Calculated properties

hybrid DFT (HSE06) run on Y3Ag2In [P4/mmm], (110) surface plane, film thickness 5.1 Å (remark: doubtful: it includes the strain energy of another functional's geometry) finished: surface formation energy = 1.04 J m-2
hybrid DFT (HSE06) run on Sr4SnP [P4/mmm], (101) surface plane, film thickness 17.4 Å finished: calculated Eg = 0.00 eV
HSEsol run on Ta6W5Mo [Immm], neutral Ta vacancy (next to 1 Mo and 7 W), 24-site supercell finished: electronic density of states near the Fermi level (within about 0.4 eV) = 0.690 states/eV per atom
hybrid DFT (HSE06) run on SrAu2Ga2 [P4/nmm], neutral Ga vacancy (5-fold site), 30-site supercell finished: electronic density of states near the Fermi level (within about 0.4 eV) = 0.373 states/eV per atom
r2SCAN+SOC run on La3Ga [P63/mmc], Al substituting for Ga, 1 in 6 finished: electronic density of states near the Fermi level (within about 0.4 eV) = 0.993 states/eV per atom
DFT (r2SCAN) run on MgHg2Te3 [P3m1], Bi-for-Te substitution (site 3 of 6), 1 of 18 replaced (remark: doubtful: the moment doesn't fit the electron count, so bands are partly filled on this k-mesh) finished: net spin magnetization integrated over the cell = 0.531 μB, maximum local spin moment = 0.094 μB
DFT (r2SCAN) run on TaFe4Rh [F-43m] finished: electronic density of states near the Fermi level (within about 0.4 eV) = 0.827 states/eV per atom, near-EF spin polarization = -36.82 %, maximum local spin moment = 2.375 μB
r2SCAN+D3(BJ) run on SnSSe [P3m1], neutral Se antisite on the S site (site 3 of 4), 36-site supercell finished: largest displacement of a host atom = 0.044 Å
DFT (PBEsol) run on MgNiSi [P4/nmm], neutral Si antisite on the Mg site, pure-element reservoirs, 48-atom supercell (remark: doubtful) finished: energy of formation = 0.83 eV
DFT (PBEsol) run on La2YScO6 [P-6m2] finished: mean clamped-ion dielectric constant = 3.844, polarization-averaged long-wavelength refractive index = 1.961
rev-vdW-DF2 run on Ba2MgH6 [Fm-3m] (remark: doubtful: it includes the strain energy of another functional's geometry) finished: E_f = -0.51 eV per atom
DFT (r2SCAN) run on Sb2InSe4Cl [P-1] finished: conduction-band effective mass = 0.28 m₀
DFT (r2SCAN) run on Mg4Hf4SbAs3 [Amm2] finished: electronic density of states near the Fermi level (within about 0.4 eV) = 0.395 states/eV per atom, Voigt–Reuss–Hill shear modulus = 46.19 GPa, aggregate Young's modulus Y (VRH) = 116.9 GPa, mixing energy relative to MgHfSb and MgHfAs in the I4/mmm structure = 15.46 meV per atom, Voigt-Reuss-Hill Poisson ratio ν_VRH = 0.265, polycrystalline longitudinal sound velocity = 4.335 km s⁻¹
DFT (PBEsol) run on BaSrPt2Ga2 [P-3m1], (11-20) surface, 8.7 Å film finished: electronic density of states near the Fermi level (within about 0.2 eV) = 0.593 states/eV per atom
DFT (r2SCAN) run on scheelite-type CaMoO4 [I41/a], Lu substituting for Mo, 25% Lu finished: calculated largest energy gap near the Fermi level = 2.265 eV, calculated HOMO-LUMO gap = 0.278 eV [measured: undoped CaMoO4 (tetragonal scheelite, I41/a): band gap = 3.79 eV (powder, UV-vis diffuse reflectance)]
DFT (PBEsol) run on CoCrP2 [P2_1/m], (010) surface plane, film thickness 7.7 Å finished: average distance from each atom to its closest neighbor = 2.197 Å, film thickness t from the outermost nuclear positions = 6.248 Å, shortest interatomic distance d_min = 2.080 Å
DFT (PBEsol) run on ordered Sn0.2Ge0.8Te [Cm] finished: lattice constant a = 7.444 Å, length of lattice vector b = 4.216 Å, c-axis length = 17.45 Å
hybrid DFT (HSE06) run on YScIr [P-62m], (10-10) surface plane, film thickness 6.1 Å finished: calculated Eg = 0.00 eV
hybrid DFT (HSE06) run on PtPb2 [I4/mcm] finished: electronic density of states near the Fermi level (within about 0.4 eV) = 0.420 states/eV per atom
DFT (r2SCAN) run on tetragonal palladium(II) fluoride, (001) surface plane, film thickness 8.7 Å finished: average distance from each atom to its closest neighbor = 2.000 Å, film thickness t from the outermost nuclear positions = 6.975 Å, shortest interatomic distance d_min = 1.971 Å
DFT (r2SCAN) run on Sc8Sn2SeS5 [Immm] finished: E_f = -1.67 eV per atom
hybrid DFT (HSE06) run on InAl4N4Sb [I-4] (remark: doubtful) finished: mh* (harmonic average over directions) = 1.707 m₀
hybrid DFT (HSE06) run on M-YTaO4 [C2/c], As substituting for O (3-fold site), 1 in 16 (remark: doubtful: differences from other cells or methods may come from unequal k-meshes, smearings or other settings) finished: maximum local spin moment = 0.317 μB
hybrid DFT (HSE06) run on Au2AgZn [R-3m], (11-20) surface, 13.1 Å film finished: work function φ = 4.38 eV